With r2SCAN+SOC, we obtain for Y3AsTe2 [P-3m1, trigonal] an average volume per atom of 27.7 Å3/atom.
With MACE-MPA-0 (machine-learned potential), we obtain for Cu3Ir4Ga2 [P-3m1] an average volume per atom of 13.6 Å3/atom.
Calculations on Cu2CdGeSe3S [P1, triclinic] with r²SCAN yield a density ρ of 5.410 g/cc, an average nearest-neighbor distance of 2.358 Å, an a-axis lattice constant of 5.610 Å, a unit-cell parameter b of 5.627 Å, a lattice parameter c of 6.879 Å and a mean Se–neighbor distance (4 nearest neighbors) of 2.476 Å.
With PET-OMAD-S (machine-learned potential), we obtain for Ga3AlBAs5 [Imm2] an arithmetic mean of the Voigt and Reuss shear moduli of 43.91 GPa, an isotropic Young's modulus in the Voigt–Reuss–Hill (VRH) scheme of 110.1 GPa, a νH of 0.254, a calculated Vickers hardness (empirical relation) of 6.631 GPa, a longitudinal sound speed in the polycrystalline material of 5.169 km/s and an isotropic aggregate VS of 2.970 km/s.
Calculations on In6N5As [P31m, trigonal] with r²SCAN yield an a-axis lattice constant of 6.349 Å, a lattice parameter c of 5.930 Å, a density ρ of 6.689 g/cc and an average nearest-neighbor distance of 2.199 Å.
With HSE, we obtain for Zr2InN [P6_3/mmc, hexagonal] (-0.75% biaxial strain in the (0001) plane) a DOS near EF (about ±0.2 eV) of 0.327 states/eV per atom, an E_strain of 1.521 meV/atom and an average in-plane normal stress (+ tensile, − compressive) of -1.838 GPa.
With r2SCAN0, we obtain for Mg2BeZnS4 [R3m, rhombohedral] (on the lattice of Mg2BeCdS4) a calculated minimum direct energy gap of 4.797 eV.
With HSE, we obtain for stannite Ag2CoSnS4 (+0.8% biaxial strain in the (100) plane) a calculated energy gap of 1.53 eV.
With N12, we obtain for Eu2FeH6 [Fm-3m, cubic] (+1% biaxial strain in the (001) plane, other dimensions held) a net spin moment of 1.56 μB/atom.
Calculations on HfZn3 [Pm-3m, cubic] with HISS yield a DOS near EF (about ±0.2 eV) of 0.503 states/eV per atom, an average vF of 5.953 10⁵ m/s, an arithmetic mean of the Voigt and Reuss shear moduli of 31.29 GPa, an isotropic Young's modulus in the Voigt–Reuss–Hill (VRH) scheme of 85.51 GPa, a single-crystal elastic constant C11 of 111.8 GPa and a single-crystal elastic constant C12 of 104.1 GPa.
Calculations on alpha-anhydrous cadmium sulfate [Pmn2_1, orthorhombic] with r²SCAN yield a calculated minimum direct energy gap of 4.305 eV.
Calculations on BeLiVO4 [I-4, tetragonal] with r2SCAN+D3(BJ) yield a lowest optical phonon frequency at Γ (imaginary shown as negative) of 231.5 cm^-1, an orientationally averaged electronic relative permittivity εr,∞ of 3.382, a directionally averaged long-wavelength refractive index of 1.839 and an optical anisotropy Δn (ne − no) of -0.010.
With HISS, we obtain for Li3Cl2At [Imm2, orthorhombic] an average volume per atom of 24.7 Å3/atom.
Calculations on NbW2Mo [F-43m, cubic] with DFT-LDA yield a lowest optical phonon frequency at Γ (imaginary shown as negative) of 180.6 cm^-1.
Calculations on K2Al2SeS3 [P1, triclinic] with r²SCAN (remark: doubtful) yield a harmonic average of the effective mass of holes over crystal directions of 2.752 m_e.
With MVS, we obtain for LaCuAuGe2 [I-4m2] a calculated energy gap of 0.00 eV.
Calculations on TaAu4 [I4/m] with optB88-vdW (remark: without LO-TO splitting) yield an ω_max(Γ) of 142 cm^-1.
Calculations on SrIrRh [Imma, orthorhombic] with r²SCAN yield a DOS near EF (about ±0.2 eV) of 0.912 states/eV per atom, an orientationally averaged unscreened plasma frequency of 3.987 eV and a ρ × λ (directional average) of 13.16 10⁻¹⁶ Ω m².
With GGA-PBEsol, we obtain for Ta2ZrWC3 [R3m, rhombohedral] (on the lattice of Ta2NbWC3) an electron-phonon resistivity at 300 K of 57.8 uOhm cm.
Calculations on MgCdSi2P4 [I-4, tetragonal] with r²SCAN yield an a-axis lattice constant of 5.701 Å, a lattice parameter c of 10.36 Å, a density ρ of 3.125 g/cc, an average nearest-neighbor distance of 2.329 Å and a mean P–neighbor distance (4 nearest neighbors) of 2.404 Å.
Calculations on Ta2HfC2Si [I4mm, tetragonal] with r²SCAN (remark: without LO-TO splitting) yield an ω_max(Γ) of 628 cm^-1.
With PET-MAD-S 1.6 (machine-learned potential), we obtain for PdAg5 [Cmmm, orthorhombic] (+1.6% biaxial strain in the (100) plane) an average volume per atom of 17.1 Å3/atom.
Experimentally, BeO (P63mc) has a band gap of 10.5 eV (300 K, average over anisotropy). Calculations on wurtzite beryllium monoxide [P6_3mc, hexagonal] with DD-RSH-CAM yield a calculated energy gap of 11.93 eV.
Calculations on Pb2Zn3Se3Te2 [R3m, rhombohedral] with r²SCAN yield a calculated minimum direct energy gap of 0.875 eV.
With GGA-PBEsol, we obtain for LaNiN [P4_2/mmc, tetragonal] a formation energy from the elements of -0.92 eV atom⁻¹.
Calculations on Y3Mg [Pm-3m] with AM05 yield a DOS near EF (about ±0.2 eV) of 1.671 states/eV per atom and an average vF of 2.090 10⁵ m/s.
With HSE, we obtain for ordered Si0.25Ge0.75 [R3m, rhombohedral] (-1.5% biaxial strain in the (0001) plane) an average volume per atom of 21.6 Å3/atom.
With HSE, we obtain for Ba3SrTa2S9 [P-3m1, trigonal] a calculated energy gap of 1.42 eV.
As measured, CdP2 (Pna21) has a volume of 23.07 Å³/atom (diffraction). With PBEsol+D3, we obtain for cadmium diphosphide (CdP2) [Pna2_1, orthorhombic] an average volume per atom of 22.2 Å3/atom.
With GGA-PBEsol, we obtain for Sr2SnGaSi [Pm, monoclinic] an average volume per atom of 26.8 Å3/atom.
With DD-r2SCANH, we obtain for Au2AsPSe8 [C2, monoclinic] a calculated energy gap of 1.08 eV.
In the lab, NiB (Cmcm) shows a volume of 8.02 Å³/atom (diffraction). Calculations on nickel monoboride (NiB) [Cmcm, orthorhombic] with DFT-LDA yield an average volume per atom of 7.7 Å3/atom.